Calculations on ordered In₁.₅Al₀.₅O₃ (space group #146) (uniaxial [0001] strain of -2.4%) with GW (G0W0@PBE) yield a computed bandgap of 2.89 eV.
Calculations on In₂NAs (space group #156) with PBE+D3 yield a computed bandgap of 0.00 eV.
With HSE06, we obtain for a sheet of WMoO6 a computed bandgap of 2.33 eV.
With r2SCAN, we obtain for a sheet of MoReSe4 (-1.6% uniaxial strain in its plane, at right angles to a shortest lattice vector) a computed bandgap of 0.00 eV.
Calculations on rock-salt AgBr (space group Fm-3m) (-1% biaxial strain in the (111) plane) with HSE06 yield a computed bandgap of 2.00 eV. Experiment gives unstrained AgBr (Fm-3m) a band gap of 2.5 eV (powder, UV-vis diffuse reflectance).
Calculations on a nanosheet of Ge₂Sb₂S₅ with HSE06 yield a computed bandgap of 0.99 eV.
With LDA, we obtain for Au2GaAlS4 (space group I-4) (at 6 GPa) a computed bandgap of 0.67 eV.
Calculations on corundum-type In2O3 (space group R-3c) with HSE06 yield a computed bandgap of 2.43 eV. In experiments on it, the band gap is 3.0 eV (corundum type, approximate).
With WC, we obtain for TiGeSi₂O₈ (space group #44) a computed bandgap of 1.74 eV.
With r2SCAN0, we obtain for AlScLuYO₆ (space group #146) a computed bandgap of 7.35 eV.
Calculations on Sc₂CdO₄ (space group #227) with r2SCAN yield a computed bandgap of 3.38 eV.
With RPBE, we obtain for Ruddlesden-Popper Mo₂Sr₃O₇ (space group #139) ((001) biaxial strain, ε = +2%) a computed bandgap of 0.00 eV.